Simulation summary

W3Mo2Ru3 [Pm, No. 6], under 5 GPa pressure by r2SCAN meta-GGA => volume 14.9 Å³ per atom
WCo [Pmma] by r2SCAN meta-GGA => volume 12.8 Å³ per atom
LaAgIn5 [P4/mmm, No. 123], -2.25% (001) biaxial strain by PET-MAD-S 1.6 (machine-learned potential) => volume 25.2 Å³ per atom
Ir3GaC [Pm-3m, No. 221] by HSE06 hybrid DFT => volume 13.2 Å³ per atom
Mn2PtAl3 [Pmmm, No. 47], spin spiral, turn angle 90° by r2SCAN meta-GGA (remark: doubtful: it relaxed to a cell whose proportions differ from the given one's by over 8%) => volume 13.9 Å³ per atom
WS3 [P-421m] by DFT (PBEsol) => volume 25.0 Å³ per atom
Zn8AlGa [C2/m, No. 12], -1.5% (001) biaxial strain by HSE06 hybrid DFT (remark: doubtful: it relaxed to a cell whose proportions differ from the given one's by over 8%) => volume 15.4 Å³ per atom
CuAgIrBr6 [R3], -2.4% biaxial strain in the (0001) plane by r2SCAN+D3(BJ) => volume 24.5 Å³ per atom
TiFeNiZn [F-43m, No. 216] by PET-OMat-S (machine-learned potential) => volume 12.4 Å³ per atom
Ti5Te4 [I4/m] by PET-OMat-S (machine-learned potential) => volume 21.8 Å³ per atom; vs experiment: volume 21.65 Å³/atom (diffraction)
Ca2ReRh3 [R-3m, No. 166] by DFT (PBEsol) => volume 17.5 Å³ per atom
Ag9Cu3Sn4 [Pm, No. 6], -1.5% (010) biaxial strain by r2SCAN meta-GGA => volume 17.4 Å³ per atom
W3CrO12 [Cm] by DFT (PBEsol) => volume 13.6 Å³ per atom
La6UO12 [R-3, No. 148], +0.5% (0001) biaxial strain by DFT (PBEsol) => volume 16.3 Å³ per atom; vs experiment: unstrained La6UO12 (R-3): volume 16.62 Å³/atom (diffraction)
SrN6 [P2_1/m, No. 11], +0.5% strain applied along the [100] axis by r2SCAN meta-GGA => volume 14.3 Å³ per atom
Ca2AlNbO6 [C2/m, No. 12] by DFT (PBEsol) => volume 11.0 Å³ per atom
Ta2Ti3 [C2/m] by DFT (PBEsol) => volume 17.0 Å³ per atom
FeNi2Au [R-3m, No. 166] by EAM (force field) => volume 12.9 Å³ per atom
Sr2Ca2AsBiO [I4mm], -1.5% biaxial strain in the (110) plane by DFT (PBEsol) => volume 25.5 Å³ per atom
Pd5AuBi4 [Immm] by r2SCAN meta-GGA => volume 21.3 Å³ per atom
HfPtO4 [I4_1md, No. 109] by MACE-MPA-0 (machine-learned potential) => volume 12.0 Å³ per atom
W4Ag [I4/m, No. 87] by HSE06 hybrid DFT => volume 16.1 Å³ per atom
PbCuSeF [P4/nmm] by DFT (PBEsol) => volume 17.8 Å³ per atom
CoAl2 [Fm-3m, No. 225] by MACE-MPA-0 (machine-learned potential) => volume 14.8 Å³ per atom